When GaAlN2 [I-42d] is calculated with GGA-PBEsol (remark: doubtful: two programs disagree under PBEsol), the lattice thermal conductivity along the c axis at 300 K is 94.37 W/(m K). We ran rev-vdW-DF2 on BTe [P3̄m1] (remark: doubtful: two programs disagree under rev-vdW-DF2) and found that its lattice thermal conductivity along the c axis at 300 K is 2.761 W/(m K) and its mean lattice thermal conductivity at 300 K with a single isotope of each element is 61.01 W/(m K). We ran GGA-PBEsol on ordered Cd₀.₂₅Hg₀.₃₇₅Zn₀.₃₇₅S [P3m1] (remark: doubtful) and found that its lattice thermal conductivity along the c axis at 300 K is 1.014 W/(m K). We ran GGA-PBEsol on Al2SSe2 [I41md] (remark: doubtful) and found that its lattice thermal conductivity along the c axis at 300 K is 2.660 W/(m K). When ordered Ge₀.₂₅Si₀.₇₅ [P4̄m2] (under 2 GPa) is calculated with GGA-PBEsol (remark: doubtful: two programs disagree under PBEsol), the lattice thermal conductivity along the c axis at 300 K is 65.13 W/(m K). Experimentally, Ge0.25Si0.75 (alloy, amorphous) has a thermal conductivity of 0.76 W/(m K) (298 K, cross-plane, sputtered film). We ran GGA-PBEsol on L-Mg₂NF (remark: doubtful) and found that its lattice thermal conductivity along the c axis at 300 K is 11.51 W/(m K). When Y₂O₂Te [I4/mmm] is calculated with GGA-PBEsol (remark: doubtful), the lattice thermal conductivity along the c axis at 300 K is 2.135 W/(m K). We ran r2SCAN meta-GGA on AlBN₂ [R3m] (under 3 GPa) (remark: doubtful) and found that its lattice thermal conductivity along the c axis at 300 K is 40.45 W/(m K). When ordered Mg₀.₂₅Hg₀.₂₅Zn₀.₅Se [P3m1] is calculated with r2SCAN meta-GGA (remark: doubtful), the lattice thermal conductivity along the c axis at 300 K is 1.135 W/(m K). When ordered Cd₀.₂Hg₀.₂Zn₀.₆Se [R3m] is calculated with r2SCAN meta-GGA (remark: doubtful: the k-mesh, or the interpolation on it, may be too coarse), the lattice thermal conductivity along the c axis at 300 K is 0.616 W/(m K). We ran r2SCAN meta-GGA on AgGa5Te8 [P-42m] (remark: doubtful) and found that its lattice thermal conductivity along the c axis at 300 K is 1.473 W/(m K) and its mean lattice thermal conductivity at 300 K with a single isotope of each element is 2.871 W/(m K). When AgGa5Te8 (I41/a) is measured, the thermal conductivity is 0.54 W/(m K) (polycrystal, 295 K, laser flash). When Lu₂S₂Te [P3̄m1] is calculated with r2SCAN meta-GGA (remark: doubtful: two programs disagree under PBEsol), the lattice thermal conductivity along the c axis at 300 K is 2.034 W/(m K). When MgBa₂S₂I₂ [I4/mmm] is calculated with r2SCAN meta-GGA (remark: doubtful: two programs disagree under PBEsol), the lattice thermal conductivity along the c axis at 300 K is 0.607 W/(m K). We ran rev-vdW-DF2 on Mg₂SCl₂ [P3̄m1] (remark: doubtful: two programs disagree under rev-vdW-DF2) and found that its lattice thermal conductivity along the c axis at 300 K is 1.378 W/(m K). When BiLi₂K [R3̄m] is calculated with GGA-PBEsol (remark: doubtful), the lattice thermal conductivity along the c axis at 300 K is 0.526 W/(m K). When ordered Cd₀.₅Hg₀.₅S [P3m1] (superlattice, 1/1 stacking) is calculated with GGA-PBEsol (remark: doubtful), the lattice thermal conductivity along the c axis at 300 K is 2.228 W/(m K).